First-principles data

When TiCuAl in P4/nmm (at the lattice parameters of VCuAl) is calculated with AM05, the average DOS within approximately ±0.2 eV of the Fermi level is 0.806 states/eV per atom.
When Ba2In in I4/mcm is calculated with r²SCAN, the average DOS within approximately ±0.2 eV of the Fermi level is 0.864 states/eV per atom, the ħω_p (directional average) is 2.315 eV, the intraband plasma energy for polarisation parallel to the basal plane is 1.788 eV, the c-axis unscreened plasma energy is 3.111 eV, the direction-averaged ρλ is 41.07 10⁻¹⁶ Ω m² and the resistivity–mean free path product in the basal plane is 65.35 10⁻¹⁶ Ω m².
We ran LDA on YCoAl₅ in P4/mmm (+2% uniaxial strain parallel to [100]) and found that its average DOS within approximately ±0.2 eV of the Fermi level is 0.279 states/eV per atom.
When MgZn₄Se₅ in R3m is calculated with PET-OMAD-S+D3(BJ) (machine-learned potential), the frequency of the lowest Γ-point optical mode (negative values denote imaginary frequencies) is 31.03 1/cm, the average lattice thermal conductivity at 300 K is 11.39 W/(m·K), the κ_lat ⊥ c at 300 K is 12.25 W/(m·K), the c-axis phonon thermal conductivity κph at T = 300 K is 9.685 W/(m·K) and the average κL at 300 K (isotopically pure) is 11.89 W/(m·K).
In the lab, BeS (F-43m) shows a band gap of 5.5 eV. When B3 BeS is calculated with LDA, the calculated E_gap is 2.93 eV.
We ran PBEsol+D3(BJ)+SOC on SrLa2S2H4 in I4/mmm (remark: doubtful) and found that its electron band mass is 0.99 m_0.
When CdHg₄Zn₃S₈ in P3m1 is calculated with r2SCAN+D4, the hole effective mass mh* harmonically averaged over directions is 0.336 m_0.
When InAl₃P₃Sb in Pmm2 is calculated with BLYP, the calculated E_gap is 1.15 eV.
In the lab, SnO2 (rutile, P42/mnm) shows a highest zone-centre phonon of 779.5 cm⁻¹ (powder, 80 K, Raman spectroscopy). We ran r²SCAN on pyrite-type SnO₂ (remark: without LO-TO splitting) and found that its highest Γ-point phonon frequency is 656 1/cm.
We ran HSE06 on TiRuCN in R3̄m and found that its calculated E_gap is 0.00 eV.
When K₂MgZnAs₂ in P4̄m2 is calculated with r²SCAN, the calculated smallest valence-to-conduction band gap at the same k-point is 1.048 eV.
We ran PBEsol on NaLiCdTiO₄ in I4̄ and found that its average volume per atom is 13.3 Å³/atom.
We ran LDA on CaAuAg in Imm2 and found that its formation energy is -0.51 eV atom⁻¹.
We ran rVV10 on Nb₄SiGe₃Se₄ in I4̄2m and found that its average DOS within approximately ±0.4 eV of the Fermi level is 0.491 states/eV per atom, its Hill shear modulus is 35.02 GPa, its E_VRH is 87.71 GPa, its highest Γ-point phonon frequency of the simulation cell is 383.2 1/cm and its VRH Poisson's ratio is 0.252.
We ran r²SCAN on Li₂MgCdBiSb in Pmm2 (+1.8% shear, axes [001] and [100]) and found that its frequency of the lowest Γ-point optical mode (negative values denote imaginary frequencies) is 50.83 1/cm.
When La2MnCoSi6 in Amm2 (-2.25% biaxial strain in the (001) plane, other dimensions held) is calculated with r²SCAN (remark: without LO-TO splitting), the highest Γ-point phonon frequency is 406 1/cm.
When CsTl₂NbTe₄ in I4̄2m is calculated with AM05 (remark: doubtful), the electron band mass is 0.91 m_0.
We ran PBEsol on VFeCoSi in F4̄3m (remark: without LO-TO splitting) and found that its highest Γ-point phonon frequency is 345 1/cm.
When HgMg₃Te₂Se₂ in Cmm2 is calculated with DD-r2SCANH, the calculated E_gap is 2.30 eV.
We ran rev-vdW-DF2 on BaNiGa₂ in R3̄m (remark: doubtful: it includes the strain energy of another functional's geometry) and found that its formation energy is -0.41 eV atom⁻¹.
When B1 ScSe (biaxial ε∥ = -1%, (001) plane) is calculated with PBEsol (remark: without LO-TO splitting), the highest Γ-point phonon frequency is 263 1/cm.
When K2MgCdP2 in P-4m2 is calculated with r²SCAN, the electron band mass is 0.18 m_0.
When Hg₅S₂Se₃ in R3m is calculated with PBEsol, the formation energy is -0.20 eV atom⁻¹.
When W2GaC in P63/mmc (at 6 GPa) is calculated with MS-PBEl, the calculated E_gap is 0.00 eV.
When K3Mg2F7 in I4/mmm is calculated with HSE06, the calculated smallest valence-to-conduction band gap at the same k-point is 9.206 eV.
We ran HSE06 on Sn₅Ge₃Si₂ in Cm and found that its electron band mass is 0.02 m_0.
We ran vdW-DF2 on Nb2Ru2CN in Pm and found that its average volume per atom is 13.8 Å³/atom.
When PbHg₂MgTe₂S₂ in C2 is calculated with PBEsol, the average volume per atom is 30.4 Å³/atom.
When Pb₄AsSbBr₂ in P2/m is calculated with r2SCAN+rVV10+SOC, the average volume per atom is 31.6 Å³/atom.
When ZrVSb in I4/mmm is calculated with LDA, the calculated E_gap is 0.00 eV.
When Ba₂SbAsO₆ in Fm3̄m is calculated with r2SCAN-L, the average volume per atom is 14.1 Å³/atom.
When AgIn₅S₄Se₄ in P4̄2m is calculated with PET-OMat-S (machine-learned potential), the B0 is 26 GPa.